DFT results

## BaAl2S4, (100) film, about 8 Å thick (on the ordered crystal's own axes), with Se for the outermost S
DFT-PBEsol results
conduction band minimum below the vacuum level: 2.90 eV

## MgCd₂SSe₂(010) surface (space group Imm2), 12.6 Å film
HLE17 results
conduction band minimum below the vacuum level: 4.96 eV

## Tl₂GeF₆(112̄0) surface (space group P3̄m1), 11.6 Å film
DFT (LDA) results
conduction band minimum below the vacuum level: 3.21 eV

## BiSeBr (space group P6₃mc), nanosheet, 2 layers
HSE12 results
remark: doubtful
conduction band minimum below the vacuum level: 5.09 eV

## CaTlTeI, selenium incorporated on the iodine sublattice in a sheet, 1 in 9
DFT (LDA) results
remark: doubtful
conduction band minimum below the vacuum level: 6.02 eV

## Pb₂SnS₂Se(101̄0) surface (space group P3̄m1), 10.9 Å film
DFT-HSE06 results
conduction band minimum below the vacuum level: 3.84 eV

## SbAsTe₃ (space group Pnma), nanosheet, 1 layer
rVV10 results
conduction band minimum below the vacuum level: 4.33 eV

## CdHg2Te3 (space group Cc), (010) surface, 13.8 Å film
PBEsol+D3 results
conduction band minimum below the vacuum level: 4.33 eV

## Ge2O3, sheet
rMS-RPBEl results
conduction band minimum below the vacuum level: 1.91 eV

## Ag₂HgSiS₃Se(010) surface (space group Cm), 7.9 Å film
DFT-PBEsol results
conduction band minimum below the vacuum level: 4.48 eV

## Li2PbO3, (010) film, about 14 Å thick, with Cr for the outermost Pb
DFT-r2SCAN results
conduction band minimum below the vacuum level: 4.92 eV

## Sr₄SbBr₅(100) surface (space group C2/m), 9.2 Å film
sX-LDA results
conduction band minimum below the vacuum level: 2.15 eV

## KAg₂VO₄(100) surface (space group I4̄2m), 8.7 Å film
HISS results
conduction band minimum below the vacuum level: 3.35 eV

## BaBF₅(100) surface (space group Pmn2₁), 9.9 Å film
PBEsol+D3 results
conduction band minimum below the vacuum level: 0.63 eV

## NaSrBi, film with its surfaces parallel to the (101̄0) planes, about 7 Å thick (on the ordered crystal's own axes), with Ca for the outermost Sr
DFT (LDA) results
conduction band minimum below the vacuum level: 3.48 eV

## ZrSSe (space group P2/m), nanosheet, 4 layers
HSE06+D3 results
conduction band minimum below the vacuum level: 5.25 eV

## Na₂CdSTe(112̄0) surface (space group P3m1), 6.8 Å film
DFT-r2SCAN results
conduction band minimum below the vacuum level: 2.85 eV

## KLiMnCl₆(112̄0) surface (space group P312), 12.5 Å film
DFT-r2SCAN results
remark: doubtful: the cell's symmetry or starting geometry may have kept it from a lower structure
conduction band minimum below the vacuum level: 7.06 eV

## ordered Mg₀.₅Cd₀.₅S₀.₅Se₀.₅(112̄0) surface (space group P3m1), 10.4 Å film
HSE12 results
conduction band minimum below the vacuum level: 3.48 eV

## cuprite (Cu₂O), (311) surface, 7.6 Å film
DFT-HSE06 results
conduction band minimum below the vacuum level: 4.97 eV
expt.: Cu2O (cuprite, Pn-3m): electron affinity 3.2 eV

## KMnF4 (space group P21/c), (010) surface, 3.8 Å film
DFT-PBEsol results
conduction band minimum below the vacuum level: 4.88 eV

## CdHg3Se2Te2 (space group R3m), (11-20) surface, 8.9 Å film
DFT-PBEsol results
conduction band minimum below the vacuum level: 4.41 eV

## Y4N2S2Se (space group C2/m), (010) surface, 5.7 Å film
DFT-r2SCAN results
conduction band minimum below the vacuum level: 2.96 eV

## Mg2Nb2O7 (space group C2/m), (010) surface, 13.1 Å film
N12-SX results
conduction band minimum below the vacuum level: 2.72 eV

## Mg₂TaN₃(100) surface (space group Cmc2₁), 10.1 Å film
DFT-HSE06 results
conduction band minimum below the vacuum level: 1.63 eV

## Ba₃Zn₂P₄(010) surface (space group C2/m), 8.6 Å film
DFT-PBEsol results
conduction band minimum below the vacuum level: 2.63 eV

## ZnBi₂O₆(112̄0) surface (space group P3̄1m), 8.2 Å film
DFT-PBEsol results
conduction band minimum below the vacuum level: 6.99 eV

## Si(311) surface, 16.4 Å film, hydrogen-capped
DFT (LDA) results
conduction band minimum below the vacuum level: 4.07 eV

## MgHfPt2Sb2 (space group I-42d), (110) surface, 4.5 Å film
HISS results
conduction band minimum below the vacuum level: 3.73 eV

## FrAt(110) surface (space group Pm3̄m), 16.5 Å film
DFT-PBEsol results
conduction band minimum below the vacuum level: 2.35 eV

## Mg₂Sn₂GeO₈(100) surface (space group C2/m), 5.0 Å film
DFT-PBEsol results
conduction band minimum below the vacuum level: 4.27 eV

## ordered NaIn₀.₅Ga₀.₅Se₂(100) surface (space group I4̄), 16.8 Å film
PBEsol+D3(BJ) results
conduction band minimum below the vacuum level: 4.11 eV